Simulation summary

zirconium trisulphide [P2_1/m, #11], substitutional Ag impurity at the Zr site, sublattice concentration 1/8 by M05 (remark: doubtful) → computed largest eigenvalue gap in the neighborhood of the Fermi level 1.140 eV [experiment: undoped ZrS3 (monoclinic, P21/m): optical gap 2.17 eV (single crystal, optical transmission)]
CsK23Ga24H24 [Cm, #8] by HISS (remark: doubtful) → computed largest eigenvalue gap in the neighborhood of the Fermi level 0.219 eV, computed ε(lowest unoccupied) − ε(highest occupied) 0.219 eV
Te2Se, neutral Te vacancy defect (3-fold site) in a sheet, supercell of 48 atoms by DFT-LDA (remark: doubtful: the cells may differ in a second way, such as a distortion that only some of them made, so their differences needn't come from the stated change) → computed largest eigenvalue gap in the neighborhood of the Fermi level 0.763 eV, computed ε(lowest unoccupied) − ε(highest occupied) 0.763 eV
Sc5InN6 [Pmmm, #47] by HISS → computed largest eigenvalue gap in the neighborhood of the Fermi level 2.085 eV, computed ε(lowest unoccupied) − ε(highest occupied) 2.085 eV
Li2Cu2TeO6 [C2/m, #12], neutral Cu antisite on the Li site, supercell of 33 atoms by HSE06 hybrid DFT (remark: doubtful) → computed largest eigenvalue gap in the neighborhood of the Fermi level 1.255 eV
baddeleyite-type TiO2 [P21/c] by HSE06 hybrid DFT → computed largest eigenvalue gap in the neighborhood of the Fermi level 3.838 eV, computed ε(lowest unoccupied) − ε(highest occupied) 3.838 eV [experiment: TiO2 (phase not stated): band gap 3.0 eV (298 K)]
AlSBr [C2/m, #12], neutral S antisite on the Br site, supercell of 36 atoms by DD-RSH-CAM → computed largest eigenvalue gap in the neighborhood of the Fermi level 3.497 eV, computed ε(lowest unoccupied) − ε(highest occupied) 1.312 eV, net spin magnetic moment per cell 1 μ_B, largest on-site spin moment 0.567 μ_B
Na3Ba3SbBi2 [P31m, #157], neutral Bi self-interstitial, supercell of 27 atoms by B1WC (remark: doubtful) → computed largest eigenvalue gap in the neighborhood of the Fermi level 0.465 eV, computed ε(lowest unoccupied) − ε(highest occupied) 0.465 eV, net spin magnetic moment per cell 1 μ_B
Hg3Se2Cl2 [I2_13, #199], substitutional As impurity at the Se site, sublattice concentration 1/8 by PBEsol+D3(BJ) (remark: doubtful) → computed largest eigenvalue gap in the neighborhood of the Fermi level 0.719 eV [experiment: undoped Hg3Se2Cl2 (I213): band gap 3.2 eV]
Sc2MoO6 [P4_2/mnm, #136], neutral Mo vacancy defect, supercell of 36 atoms by HSE06 hybrid DFT → computed largest eigenvalue gap in the neighborhood of the Fermi level 2.271 eV, computed ε(lowest unoccupied) − ε(highest occupied) 2.271 eV, net spin magnetic moment per cell 2 μ_B, largest on-site spin moment 0.827 μ_B
LaTaN2O [Pmc2_1, #26] by HSEsol → computed largest eigenvalue gap in the neighborhood of the Fermi level 2.112 eV, computed ε(lowest unoccupied) − ε(highest occupied) 2.112 eV [experiment: LaTaN2O (perovskite): optical gap 2.0 eV (powder, from absorption onset wavelength, diffuse reflectance)]
rock-salt CaO [Fm-3m], Mn substituting for Ca, 1 in 16 by HSE06 hybrid DFT → computed largest eigenvalue gap in the neighborhood of the Fermi level 4.256 eV, computed ε(lowest unoccupied) − ε(highest occupied) 4.256 eV, net spin magnetic moment per cell 5 μ_B, largest on-site spin moment 4.577 μ_B [experiment: undoped CaO (Fm-3m): band gap 7.0 eV]